DFT results

Formula & Symmetry & Functional & Remark & Result & measured \\
\hline
Nb$_2$CSi & Pmmn, no. 59 & MACE-MPA-0 (machine-learned potential) & - & E$_{form}$ -0.39 eV atom⁻¹ & - \\
PtZrSn$_3$S$_7$ & I4mm, no. 107 & DFT (PBEsol) & - & density 5.255 g/cc; average nearest-neighbor distance 2.450 angstrom; lattice parameter a 4.606 angstrom; c 25.82 angstrom; first-shell ⟨d⟩ at the Sn site 2.943 angstrom & - \\
rutile SnO$_2$ & P4$_2$/mnm, no. 136 & DFT (PBE) & without LO-TO splitting & highest-frequency Γ mode without LO–TO splitting 706 1/cm & highest zone-centre phonon = 779.5 cm⁻¹ (rutile, powder, 80 K, Raman spectroscopy) \\
InCu3O2 & Pmma & DFT (PBEsol) & - & near-Fermi-level density of states (DOS, window half-width ≈ 0.4 eV) 0.170 states/eV per atom & - \\